Simulation summary

DFT (PBEsol) run on Y4P3S (space group Pm-3m) finished: longitudinal wave velocity of the polycrystalline aggregate = 6.279 km s⁻¹, transverse acoustic velocity vT in polycrystalline form = 3.744 km s⁻¹, Debye temperature (elastic) = 443.3 K
DFT (PBEsol) run on antifluorite Na₂S, +1.5% biaxial strain in the (110) plane finished: B0 = 27 GPa; vs experiment: unstrained Na2S (antifluorite, Fm-3m): bulk modulus = 49.4 GPa
DFT (LDA) run on GaAs finished: reciprocal of the direction-averaged inverse hole effective mass = 0.068 m_0; vs experiment: hole mass = 0.5 m_e (averaged)
DFT (PBEsol) run on CdAg₂Y (space group Fm3̄m) finished: average volume per atom = 20 A^3/atom
PBEsol0 run on zinc-blende AlP finished: calculated bandgap = 2.9 eV; vs experiment: band gap = 2.45 eV (300 K, indirect)
DFT (PBEsol) run on TiTaC₂ (space group P4/mmm), 1 + 1 superlattice finished: resistivity ρ at 300 K = 14 uOhm cm
DFT (PBEsol) run on T2-MgAl2C2 (space group P-3m1), +0.8% biaxial strain in the (11-20) plane finished: cell length a = 3.392 Å, c-axis length = 5.818 Å, volumetric mass density = 2.946 g/cm3, mean nearest-neighbour distance = 2.105 Å, shortest C–neighbor distance in the first coordination shell = 2.006 Å, longest C–X distance (X = first-shell neighbor) = 2.209 Å; vs experiment: unstrained MgAl2C2 (P-3m1): a = 3.368 Å
DFT (PBEsol) run on KLaS2 (space group R-3m) finished: frequency of the lowest Γ-point optical mode (negative values denote imaginary frequencies) = 95.10 cm^-1, Tr(κL)/3 at room temperature = 3.637 W m⁻¹ K⁻¹, basal-plane (⊥ c) lattice thermal conductivity at room temperature = 4.516 W m⁻¹ K⁻¹, lattice thermal conductivity parallel to c (300 K) = 1.877 W m⁻¹ K⁻¹, isotropic average of the lattice thermal conductivity tensor at room temperature in the absence of isotopic disorder = 3.655 W m⁻¹ K⁻¹
DFT (PBEsol) run on AlH₃ (space group R3̄c), -1% biaxial strain in the (10-10) plane finished: c-axis length = 11.62 Å, volumetric mass density = 1.610 g/cm3, mean nearest-neighbour distance = 1.717 Å, shortest Al–neighbor distance in the first coordination shell = 1.715 Å, longest Al–X distance (X = first-shell neighbor) = 1.721 Å, (101̄0) out-of-plane strain = 0.235 %; vs experiment: unstrained AlH3 (α, R-3c): a = 4.449, c = 11.804 Å, density = 1.477 g/cm³
PW91 run on AlInO₃ (space group R3m), +2.4% biaxial strain in the (0001) plane, other dimensions held (remark: doubtful) finished: reciprocal of the direction-averaged inverse hole effective mass = 1.764 m_0
DFT (PBEsol) run on alpha′-InAg₃ (space group Pm3̄m), at 7.5 GPa finished: Poisson's ratio from the Hill-averaged bulk and shear moduli = 0.384, longitudinal wave velocity of the polycrystalline aggregate = 4.224 km s⁻¹, transverse acoustic velocity vT in polycrystalline form = 1.833 km s⁻¹, Debye temperature (elastic) = 241.3 K
DFT (PBEsol) run on Al₃Cu₂ (space group P3̄m1), -1% biaxial strain in the (0001) plane finished: average volume per atom = 14 A^3/atom
DFT (r2SCAN) run on TiCd (space group P4/nmm), +3% biaxial strain in the (001) plane finished: density of states within about 0.2 eV of the Fermi energy = 0.706 states/eV per atom, mean magnitude of the group velocity on the Fermi surface = 3.160 10⁵ m/s, Drude plasma energy ħω_p averaged over directions = 3.810 eV, ωp (basal plane) = 3.821 eV, free-carrier plasma energy in the c direction = 3.789 eV, (ρλ)_avg over directions = 15.21 10⁻¹⁶ Ω m²
DFT (PBEsol) run on In₂AgCuTe₄ (space group I4̄) (remark: doubtful: the gap is so narrow that the bands may be crossed or inverted) finished: calculated bandgap = 0.0 eV
DFT (PBEsol) run on zinc-blende InP (space group F-43m), at 3 GPa finished: shear modulus (VRH average) = 31.94 GPa, Hill Young's modulus EH = 84.64 GPa, C11 = 107.2 GPa, C12 = 67.18 GPa, C44 = 43.70 GPa; vs experiment: InP (F-43m) at ambient pressure: shear modulus = 34.3 GPa (isotropic average of measured elastic constants), Young's modulus = 89 GPa, C11 = 101.1 GPa, C44 = 46 GPa; InP (cubic ZnS structure, F-43m) at ambient pressure: C12 = 57.6 GPa
DFT (PBEsol) run on SrMg2As2 (space group P-3m1) finished: volumetric mass density = 3.860 g/cm3, mean nearest-neighbour distance = 2.770 Å, cell length a = 4.400 Å, c-axis length = 7.341 Å, average distance from the As site to its 4 nearest neighbors = 2.681 Å